[LDA] β-gallium(II) sulfide [P63/mmc, #194], Re-on-S substitution, sublattice concentration 1/16: total magnetic moment per cell = 3 μ_B, highest spin moment of any atom = 2.223 μ_B
[r2SCAN] Ba2RuInO6 [Fm-3m], N substituting for O, 1 in 18 (remark: not the ground state): ΔE_sub = 4.1 eV
[r2SCAN] cesium hexafluorocobaltate(IV) [Fm-3m, #225]: unit cell dimension a = 8.911 Å; vs measured: a = 8.914 Å (diffraction)
[HSE06+D3] Hf3S3Se2Te [Cm, #8], two-dimensional crystal, 2-layer-thick film: calculated minimum vertical band gap = 0.834 eV
[PBEsol] TiNiSi-type MnNiGe, neutral vacancy on the Ni sublattice, 24 atoms per supercell, pure elements as reference: defect formation enthalpy ΔHf = 1.1 eV
[HSE06] SnSi2Ge3 [C2/m, #12], (1 1 0) surface, H-passivated thin film, t = 7.9 Å (remark: doubtful: it includes the strain energy of another functional's geometry): γ (relative to bulk and molecular H2) = 0.208 J/m²
[r2SCAN] CrAl12, (001)-oriented film, thickness ≈ 8 Å (remark: doubtful): E_vac − EF = 4.0 eV
[r2SCAN] Ta2SnO6 [C2/m, #12], (1 1 0) surface, t_film = 14.1 Å: E_vac − E_CBM = 2.8 eV
[r2SCAN] Sr2Ag4ZnSn3 [P-4m2, #115], neutral vacancy on the Ag sublattice (site 3 of 3), supercell of 30 atoms: electronic density of states near the Fermi level (within about 0.4 eV) = 0.436 states/eV per atom
[PBEsol] Ca3Cu2Mn2As4 [P-3m1, #164]: electronic density of states near the Fermi level (within about 0.4 eV) = 0.321 states/eV per atom, highest spin moment of any atom = 3.409 μ_B
[r2SCAN] Al2B6N5P3 [P3m1, #156], S-on-P substitution (site 1 of 3), 8.33% S-doped (remark: doubtful: the moment doesn't fit the electron count, so bands are partly filled on this k-mesh): total magnetic moment per cell = 0.615 μ_B, highest spin moment of any atom = 0.008 μ_B
[PBEsol] Ba4MgCd3 [Im-3m, #229]: electronic density of states near the Fermi level (within about 0.4 eV) = 0.841 states/eV per atom, Hill shear modulus = 12.98 GPa, Young's modulus (Voigt–Reuss–Hill average) = 32.60 GPa, max. Γ phonon freq. (computed cell) = 154.7 cm-1, ΔH_mix relative to BaMg (Pmma) and BaCd (Pmma) = 4.724 meV/atom, Poisson's ratio νH in the Hill approximation = 0.256
[HSE06] ZrSn4S10, P-on-S substitution (site 2 of 5) in a sheet, sublattice concentration 1/20: calculated largest eigenvalue gap in the neighborhood of the Fermi level = 1.014 eV, calculated highest occupied to lowest unoccupied eigenvalue gap = 1.014 eV, total magnetic moment per cell = 1 μ_B, highest spin moment of any atom = 0.499 μ_B
[MS0] Au8Sb [I4/mmm, #139]: electronic density of states near the Fermi level (within about 0.2 eV) = 0.326 states/eV per atom
[HSE06] Ag2ClBr [Fmm2], (110) surface, 8.1 Å film: avg. NN distance rNN = 2.508 Å, extent of the slab's atomic coordinates along the surface normal = 7.026 Å, shortest nearest-neighbor distance = 2.412 Å
[HSE06+D3(BJ)] CdSn7O8 [P4mm, #99], Au-on-Sn substitution (site 1 of 7), sublattice concentration 1/14 (remark: doubtful: the cells may differ in a second way, such as a distortion that only some of them made, so their differences needn't come from the stated change): ΔE_sub = 1.5 eV